DFT results

Au₂CdGeTe₄ in I4̄2m by DFT-r2SCAN => volume 31.6 A^3/atom
ordered Ge₁.₅Si₁.₅C₂ in Imm2, +0.75% shear, axes [010] and [100] by OFR2 => electronic DOS in a window of about ±0.2 eV centered on the Fermi energy 0.126 states/eV per atom
AgAu₂Sn₄ in R3̄m by DFT-r2SCAN => volume 24.0 A^3/atom
C₅H₃BrOS in P2₁/c by DFT (LDA) (remark: doubtful: it includes the strain energy of another functional's geometry) => ΔHf -0.12 eV per atom
CdHgSeTe in P4/mmm by PET-OMat-S (machine-learned potential) => ΔHf -0.18 eV per atom
CoIr₂W in Ama2 by HSE12s (remark: doubtful) => ΔE (vs. Amm2 phase) 17.28 meV per atom
AsS₃Sb₃Te₃ in Pm by evGW0@r²SCAN => calculated smallest direct gap 0.456 eV
Ni₂PdTa in P4/mmm by DFT-PBEsol => lowest Γ-point phonon frequency excluding acoustic modes (imaginary reported as negative) 83.43 cm⁻¹
Fe4InGaN2 in P-6m2 by DFT-r2SCAN (remark: doubtful) => modulus of rigidity (Hill average) 61.25 GPa, Young's modulus (Voigt–Reuss–Hill average) 163.5 GPa, second-order elastic constant C11 250.0 GPa, second-order elastic constant C12 133.7 GPa, second-order elastic constant C13 110.8 GPa, second-order elastic constant C33 271.0 GPa
LaO₄W in I4₁/a by PET-OMat-S (machine-learned potential) => lowest Γ-point phonon frequency excluding acoustic modes (imaginary reported as negative) -38.74 cm⁻¹
O₈Si₃Ti in P2/m, (001)-plane biaxial strain: +0.5% by DFT-PBEsol => volume 8.5 A^3/atom
BaMnO₄Sr in I4mm by DFT-HSE06 => magnetic moment per atom 0.00 Bohr magnetons per atom
MnZn in P4/mmm, parallel spins by mBEEF => calculated band gap 0.00 eV
CoLaSn in P4/nmm by DFT (LDA) => electronic DOS in a window of about ±0.2 eV centered on the Fermi energy 0.803 states/eV per atom, spin polarisation near the Fermi level 2.56 %, modulus of rigidity (Hill average) 20.26 GPa, Young's modulus (Voigt–Reuss–Hill average) 55.68 GPa, second-order elastic constant C11 124.9 GPa, second-order elastic constant C12 62.31 GPa
Al₂Cu₃Nb₂Rh in P3m1 by optPBE-vdW => electronic DOS in a window of about ±0.2 eV centered on the Fermi energy 0.469 states/eV per atom
As₂BaCu₄ in R3̄m, +1.6% biaxial strain in (0001), no Poisson relaxation by DFT-HSE06 => electronic DOS in a window of about ±0.2 eV centered on the Fermi energy 0.115 states/eV per atom
Sb₄Sc₅Se in I4/m by DFT-r2SCAN => crystallographic density Dx 5.352 g/cm^3, mean NN distance 2.868 Å, a-axis lattice constant 9.176 Å, cell length c 5.828 Å, mean Sb-site bond distance (CN = 6) 2.918 Å
CoFeGaZr in F4̄3m by PET-OMat-S (machine-learned potential) => polycrystalline longitudinal sound velocity 5.833 km/s, polycrystalline transverse sound velocity 3.316 km/s, θD from the mean sound velocity 457.6 K
Te₄Ti₅ in I4/m by DFT-r2SCAN => electronic DOS in a window of about ±0.2 eV centered on the Fermi energy 0.725 states/eV per atom
Ba6MgAu in I4/mmm by PET-MAD-S 1.6 (machine-learned potential) => ΔHf -0.17 eV per atom
BMg₂Pt₄ in Cmmm by DFT (LDA) (remark: doubtful: it includes the strain energy of another functional's geometry) => ΔHf -0.60 eV per atom
Fe₂O₉RuSr₃ in P4/mmm by DFT-r2SCAN => electronic DOS in a window of about ±0.4 eV centered on the Fermi energy 0.203 states/eV per atom, spin polarisation near the Fermi level -0.61 %, largest single-site spin moment (m_max) 3.500 μB
As₄BeMgPbSn in C2 by DFT-HSE06 => ΔHf -0.24 eV per atom
Ga7As4Sb3 in R3 by DFT (LDA) => volume 24.8 A^3/atom
Co₄CuNi₃ in P2/m, under uniaxial strain of -1% in the [010] direction by DFT-PBEsol => electronic DOS in a window of about ±0.2 eV centered on the Fermi energy 1.044 states/eV per atom, spin polarisation near the Fermi level -69.78 %, largest single-site spin moment (m_max) 1.689 μB, E_strain 1.072 meV per atom, tension-positive uniaxial stress -3.429 GPa
CuGe₂Mn₅ in Amm2, [010] axis strained by -3%, remaining dimensions unchanged by DFT-HSE06 => electronic DOS in a window of about ±0.2 eV centered on the Fermi energy 0.423 states/eV per atom, spin polarisation near the Fermi level -34.01 %, largest single-site spin moment (m_max) 3.910 μB
C₃Cr₂Ta₂Ti₂ in C2/m by DFT-PBEsol => electronic DOS in a window of about ±0.2 eV centered on the Fermi energy 0.466 states/eV per atom
Bi₂NiV₆ in P6̄2m by PET-OMat-S (machine-learned potential) => B0 103 GPa
Ag₂Co₄MoTi in P4̄m2 by SevenNet-0 (machine-learned potential) => ΔHf 0.23 eV per atom
dry ice (CO₂), at a pressure of 4 GPa by HSE06+D3 => volume 11.9 A^3/atom [experiment: CO2 (Pa-3) at ambient pressure: volume = 14.82 Å³/atom (150 K, diffraction)]
S₂Se₂SnW in R3m, at a pressure of 3 GPa by r²SCAN+D3(BJ) => a-axis lattice constant 3.416 Å, cell length c 36.03 Å, crystallographic density Dx 7.177 g/cm^3, mean NN distance 2.530 Å
AgCd2AlTe4 in I-42m by DFT-r2SCAN => B0 44 GPa